DFT results

* rhombohedral Sn₂GeSi in R3m, +1.5% (0001) biaxial strain: DFT-r2SCAN unit-cell parameter a 4.356 Å, c 20.89 Å, density 4.908 g/cc, mean nearest-neighbour (NN) spacing 2.630 Å, min. Si–1NN distance 2.610 Å, longest center-to-vertex distance in the Si coordination polyhedron 2.646 Å
* cubic NbZr₃N₄ in Pm3̄m, fixed Ti₃NbN₄ cell: DFT-PBEsol calculated energy band gap 0.00 eV
* orthorhombic In₃CrNb₂Hf₆ in Cmmm: PET-OMat-S (machine-learned potential) mean atomic volume 20.6 Å^3/atom
* Mg3Zn3S2Se4 in Cm: PET-MAD-S 1.6 (machine-learned potential) Voigt–Reuss–Hill shear modulus 23.66 GPa, isotropic Young's modulus in the Voigt–Reuss–Hill (VRH) scheme 62.35 GPa, max. Γ phonon freq. (computed cell) 359.5 cm^-1, Voigt-Reuss-Hill Poisson ratio ν_VRH 0.318, longitudinal sound velocity v_l (polycrystalline) 4.794 km s⁻¹, aggregate shear-wave velocity V_S 2.477 km s⁻¹
* cubic MoLaRa₂O₆ in Fm3̄m, -1.5% (001) biaxial strain: SCAN+rVV10 mean atomic volume 15.9 Å^3/atom
* scheelite VScO₄, +0.75% (001) biaxial strain: PET-OMat-S (machine-learned potential) mean atomic volume 10.9 Å^3/atom; vs experiment: unstrained VScO4 (I41/amd): volume = 11.79 Å³/atom (296 K, diffraction)
* SrSe4 in C2/c: DFT-r2SCAN lowest ω_opt(Γ) (< 0 if imaginary) 22.57 cm^-1
* trigonal RuInAgH₆ in P312: DFT (LDA) ΔE_f 0.00 eV per atom